PBE predicts that SnGeTe₂ (space group #166) (applied [11̄00]–[0001] shear of +2.25%) has a ΔE vs. the undeformed cell of 2.396 meV/atom and a shearing stress (τ) of 1.128 GPa.
rev-vdW-DF2 predicts that TiNbAl₆ (space group #12) (-1% isotropic strain within the (100) plane) has a density of states within about 0.2 eV of the Fermi energy of 0.313 states/eV per atom, a ΔE vs. the undeformed cell of 2.819 meV/atom and a mean in-plane stress σ∥ (positive = tensile) of -3.041 GPa.
PBE+rVV10L gives NiAs-type CrSb (space group P63/mmc) (+2% uniaxial strain along [11-20]) a density of states within about 0.2 eV of the Fermi energy of 0.563 states/eV per atom, a mean magnitude of the group velocity on the Fermi surface of 4.614 10⁵ m/s, an electron spin polarization in an energy window around EF of 32.27 % and a max. atomic spin moment ms of 2.870 μB. As measured, unstrained CrSb (P63/mmc) has an ordered moment of 2.5 μB (for Cr, 5 K, neutron powder diffraction).
LDA predicts that TaNbN₂ (space group #189) has a density of states within about 0.4 eV of the Fermi energy of 0.095 states/eV per atom.
HSE03 gives a two-dimensional crystal of InSbTe₃ a theoretical band gap Eg of 0.00 eV.
PET-MAD-S 1.6+D3(BJ) (machine-learned potential) predicts that TiZrS₄ (space group #156) (uniaxial strain ∥ [112̄0]: +0.75%) (remark: without LO-TO splitting) has a highest-frequency Γ mode without LO–TO splitting of 379 cm-1.
PBEsol gives CuAu-ordered Ga₂AsSb (space group #115) a lattice parameter along the a axis of 4.166 Å, a c-axis length of 5.898 Å, a density ρ of 5.453 g/cm^3 and an average nearest-neighbor distance ⟨dNN⟩ of 2.524 Å.
PBE predicts that Cu₂ScGaO₄ (space group #164) has a theoretical band gap Eg of 0.90 eV.
PBE gives Na3SbSeS3 (space group R3m) (-2.25% biaxial strain in the (0001) plane) a hole conductivity effective mass (directional harmonic mean) of 0.956 mₑ, a ΔE vs. the undeformed cell of 2.785 meV/atom and a mean in-plane stress σ∥ (positive = tensile) of -0.832 GPa.
PBEsol gives ilmenite CdSnO3 (space group R-3) (+2% biaxial strain in the (10-10) plane) a c-axis length of 15.29 Å, a density ρ of 6.946 g/cm^3, an average nearest-neighbor distance ⟨dNN⟩ of 2.101 Å, a min. O–1NN distance of 2.062 Å, a longest center-to-vertex distance in the O coordination polyhedron of 2.264 Å and a lattice strain perpendicular to the (101̄0) planes of -1.774 %. Measurements on unstrained CdSnO3 (ilmenite, R-3) find a = 5.453, c = 14.96 Å (298 K). Measurements on unstrained CdSnO3 (perovskite type, Pnma) find a density of 7.615 g/cm³ (X-ray cell volume).
PBEsol predicts that Na₄Au₂SbAs (space group #38) has a hole conductivity effective mass (directional harmonic mean) of 0.272 mₑ.
PBEsol gives Au₂PdIn (space group #123) (-1% isotropic strain within the (001) plane) an atomic volume of 17.0 Å^3/atom.
r2SCAN predicts that double perovskite LiSr2ReO6 (space group Fm-3m) (+3% uniaxial strain along [111]) has a theoretical smallest valence-to-conduction band gap at the same k-point of 2.202 eV.
PBEsol predicts that La2ScAlO6 (space group P21/c) (remark: without LO-TO splitting) has a highest-frequency Γ mode without LO–TO splitting of 704 cm-1.
GW (G0W0@PBE) predicts that rutile GeO₂ (space group #136) (uniaxial strain ∥ [100]: +1.6%) has a theoretical band gap Eg of 3.02 eV. As measured, unstrained GeO2 (rutile, P42/mnm) has a band gap of 4.6 eV.
PET-MAD-S 1.6 (machine-learned potential) gives B₂Al₃P₄As (space group #160) a formation energy of -0.28 eV atom⁻¹.
PBE predicts that HgZnS₂ (space group #166) has an atomic volume of 19.1 Å^3/atom.
r2SCAN gives HfO₂ (space group #12) (remark: doubtful: it includes the strain energy of another functional's geometry) a formation energy of -3.84 eV atom⁻¹. When HfO2 (phase not stated) is measured, the formation enthalpy is -1145 kJ/mol (298 K).
rev-vdW-DF2 predicts that CoSbO₃ (space group #99) has a lattice parameter along the a axis of 3.645 Å, a c-axis length of 4.728 Å, a density ρ of 6.046 g/cm^3, an average nearest-neighbor distance ⟨dNN⟩ of 1.933 Å, a min. O–1NN distance of 1.758 Å and a longest center-to-vertex distance in the O coordination polyhedron of 2.202 Å.
PBEsol predicts that Pd₂InP (space group #31) has an atomic volume of 16.4 Å^3/atom.
PBE+D3(BJ) predicts that MoSSe (space group #186) (+1.6% isotropic strain within the (0001) plane) has a lattice strain perpendicular to the (0001) planes of -0.580 %.
PBE+D3(BJ) gives TiW2MoS8 (space group P3m1) a density ρ of 6.062 g/cm^3, an average nearest-neighbor distance ⟨dNN⟩ of 2.407 Å, a lattice parameter along the a axis of 3.183 Å, a c-axis length of 23.98 Å and an average Ti-site bond length (6 nearest neighbors) of 2.396 Å.
LDA gives chalcopyrite AgGaSe₂ a lowest optical phonon frequency at Γ (imaginary shown as negative) of 18.22 cm-1.
PBE gives GaAl2PAs2 (space group Imm2) (remark: without LO-TO splitting) a highest-frequency Γ mode without LO–TO splitting of 414 cm-1.
PBEsol predicts that GdScFe₄ (space group #216) (at 6 gigapascals) (remark: not the ground state) has a lattice parameter along the a axis of 6.895 Å, a density ρ of 8.625 g/cm^3, an average nearest-neighbor distance ⟨dNN⟩ of 2.573 Å, a min. Fe–1NN distance of 2.430 Å, a longest center-to-vertex distance in the Fe coordination polyhedron of 2.445 Å and a relative volume change of -3.907 %.
TPSS predicts that GeSi₂ (space group #12) (uniaxial strain ∥ [100]: +3.6%) has an atomic volume of 21.8 Å^3/atom.
PBEsol gives Ge₅Si₃ (space group #156) (uniaxial strain ∥ [0001]: -2.4%) (remark: without LO-TO splitting) a highest-frequency Γ mode without LO–TO splitting of 474 cm-1.
PET-MAD-S 1.6 (machine-learned potential) gives In₅GaP₅Sb (space group #156) (at the lattice parameters of In₅GaAs₅Sb) a c44 of 25.58 GPa, a polycrystalline Poisson's ratio ν (Hill average) of 0.223, an aggregate compressional wave velocity VP of 4.242 km/s, a polycrystalline transverse sound velocity of 2.532 km/s and a Debye temperature derived from elastic moduli of 273.1 K.
PBE+D4 predicts that a two-dimensional crystal of GaTe (in-plane εxx = εyy = +3%) has a ΔE vs. the undeformed cell of 13.40 meV/atom and an average in-plane stress σ2D (+ tensile, − compressive) of 1.996 N/m.
LDA predicts that Ga₂AsCl (space group #31) has a density of states within about 0.2 eV of the Fermi energy of 0.059 states/eV per atom.
SevenNet-0 (machine-learned potential) predicts that Ba₃Zr₂NbO₉ (space group #123) has a formation energy of -3.11 eV atom⁻¹.
r2SCAN predicts that WMoN₂ (space group #156) (-0.8% isotropic strain within the (0001) plane) has a density of states within about 0.2 eV of the Fermi energy of 0.320 states/eV per atom, a ΔE vs. the undeformed cell of 3.415 meV/atom and a mean in-plane stress σ∥ (positive = tensile) of -6.544 GPa.